Calculated properties

monoclinic GaIn$_3$Se$_4$ in Pm, sheet, number of layers: 2 by HSEsol (remark: doubtful) -> ionization potential (IP) 6.16 eV
orthorhombic Mo$_3$Ta$_2$W in Amm2, (010) surface plane, t$_{film}$ = 6.9 Å by r²SCAN -> electron work function 4.82 eV
rhombohedral Bi$_2$GeS$_2$Te$_2$ in R-3m, (10-11) surface plane, t$_{film}$ = 3.5 Å by LDA -> E$_{surf}$ 0.47 J/m^2
tetragonal Co$_2$P$_2$Sr in I4/mmm by GGA-PBEsol -> length of lattice vector a 3.731 Å, lattice constant c 11.43 Å, calculated density 5.585 g/cm3, mean nearest-neighbor separation 2.380 Å, shortest nearest-neighbor distance 2.188 Å [experiment: a = 3.776, c = 11.625 Å (synchrotron powder X-ray diffraction at 10 K)]
rhombohedral Al$_3$GaO$_6$ in R3, neutral missing Ga atom (VGa), 40-atom supercell, referenced to the pure elements by SevenNet-l3i5 (machine-learned potential) -> ΔE$_f$ 8.33 eV
tetragonal GeN$_8$Si$_5$ in I-4, neutral Li interstitial (Li$_\text{i}$), 28-atom supercell, referenced to the pure elements by SCAN (remark: doubtful: it includes the strain energy of another functional's geometry) -> ΔE$_f$ 3.92 eV
trigonal CdS$_3$Zn$_2$ in P3m1 by GGA-PBE -> length of lattice vector a 3.948 Å, lattice constant c 19.57 Å
rhombohedral Hf$_2$S$_6$Zr in R-3, sheet, 1L by PBE+D3(BJ) -> theoretical E$_g$ (direct) 1.724 eV